At the PET-OMat-S (machine-learned potential) level, Ga₆AlSb₇ [Cm] shows a lowest zone-center optical phonon frequency (negative if imaginary) of 49.41 1/cm.
According to PBE, PbCdSe₂ [P3m1] has a lowest zone-center optical phonon frequency (negative if imaginary) of 21.23 1/cm.
At the EAM (force field) level, CoPd₃Fe₂ [Amm2] shows a lowest zone-center optical phonon frequency (negative if imaginary) of 74.43 1/cm.
At the PBE level, RuPb2TaO6 [Fm-3m] shows a lowest zone-center optical phonon frequency (negative if imaginary) of -106.8 1/cm.
At the SevenNet-l3i5 (machine-learned potential) level, VGeSn [Fdd2] shows a lowest zone-center optical phonon frequency (negative if imaginary) of 15.45 1/cm.
At the MACE-MPA-0+D3(BJ) (machine-learned potential) level, Al2AsP [R3m] shows a lowest zone-center optical phonon frequency (negative if imaginary) of 91.25 1/cm.
According to MACE-MPA-0 (machine-learned potential), Mg2CdGe3O6 [Cm] has a lowest zone-center optical phonon frequency (negative if imaginary) of 32.55 1/cm.
At the PBE level, TlAlPAs [P3m1] (keeping the InAlPAs lattice) shows a lowest zone-center optical phonon frequency (negative if imaginary) of 42.75 1/cm.
According to PET-OMat-S (machine-learned potential), TlAl₂P₃ [I-4m2] has a lowest zone-center optical phonon frequency (negative if imaginary) of 65.68 1/cm.
According to PBEsol, rutile TiO2 [P42/mnm] (remark: doubtful) has a lowest zone-center optical phonon frequency (negative if imaginary) of 83.96 1/cm.
According to EAM (force field), Fe₂Co₃PdNi₂ [Pmm2] has a lowest zone-center optical phonon frequency (negative if imaginary) of 124.3 1/cm.
According to PET-MAD-S 1.6 (machine-learned potential), ZrNb₃N₄ [R-3m] has a lowest zone-center optical phonon frequency (negative if imaginary) of -136.0 1/cm.
At the PBE level, hexagonal lanthanum oxysulphide (ε_biax = +1.5% in the (0001) plane, all other strains zero) shows a lowest zone-center optical phonon frequency (negative if imaginary) of 95.43 1/cm and a mean clamped-ion dielectric constant of 5.183. Measurements on unstrained La2O2S (P-3m1) find an electronic permittivity of 4.67.
At the PET-OMat-S (machine-learned potential) level, CrBrCl [P4/nmm] shows a lowest zone-center optical phonon frequency (negative if imaginary) of -156.9 1/cm.
At the PBE level, L12 Mg3In [Pm-3m] shows a lowest zone-center optical phonon frequency (negative if imaginary) of 123.7 1/cm.
According to PBEsol, wurtzite carborundum has a lowest zone-center optical phonon frequency (negative if imaginary) of 253.3 1/cm, a mean clamped-ion dielectric constant of 7.156, a directionally averaged long-wavelength refractive index of 2.675 and an extraordinary minus ordinary refractive index of 0.070. In experiments on it, the electronic permittivity is 6.84 (along c, long-wavelength limit of Cauchy fit to measured indices) and the refractive index is 2.6686 (2H, at 500 nm). In experiments on SiC (hexagonal (synthetic moissanite), P63mc), the size of the birefringence is 0.043 (single crystal, at 589 nm).